Computed values

compound	symmetry	method	volume [Å³ per atom]	lab value
ScTaO4	P-1	r2SCAN meta-GGA	11	-
RbTaF6	Cmcm	r2SCAN meta-GGA	30	-
Na₂LiNiH₆	Fm3̄m, No. 225	r2SCAN meta-GGA	9	-
samarium orthotantalate	Cmc2₁, No. 36	r2SCAN+rVV10	13	-
BeGa₂S₄	P4̄2m, No. 111	HSEsol	19	-
Ba₂AlSi₃	P6/mmm, No. 191	r2SCAN meta-GGA	26	-
CdInAlTe₄	P3m1, No. 156	HSE06 hybrid DFT	35	-
CaHfAu₂Ge₂	P4̄m2, No. 115	DFT (PBE)	22	-
Zr₃Be₂C₃	R3m, No. 160	r2SCAN meta-GGA	11	-
LiCoFeF6	P321	r2SCAN+U	11	-
NiAlGe	F-43m	r2SCAN meta-GGA	15	-
Ca5Mg4In	P4/mmm	r2SCAN meta-GGA	31	-
Ta₃Pd₂Si₃	Cmcm, No. 63	DFT (PBE)	15	-
Zn2HfS4	P-3m1	r2SCAN+rVV10	21	-
Y₂TcS₄	Cmc2₁, No. 36	r2SCAN+rVV10	20	-
Mn₃Si₂O₅(OH)₄	P31m, No. 157	DFT (PBE)	11	-
TlGdS₂	R3̄m, No. 166	r2SCAN+rVV10	26	-
Pd₃CuSn₈	Pm3̄m, No. 221	r2SCAN meta-GGA	23	-
BaGaPbH	P3m1, No. 156	HSE06 hybrid DFT	25	-
YNiSb	F-43m	r2SCAN+rVV10	21	volume = 20.96 Å³/atom (diffraction)
LiSrBi	P6₃/mmc, No. 194	r2SCAN+rVV10	29	-
Cs₂SrF₄	Pbam, No. 55	r2SCAN meta-GGA	24	-
trichloromethane	Pnma, No. 62	r2SCAN+D4	20	volume = 20.42 Å³/atom (120 K, diffraction)
V₂F₇	C2/c, No. 15	r2SCAN+U	14	-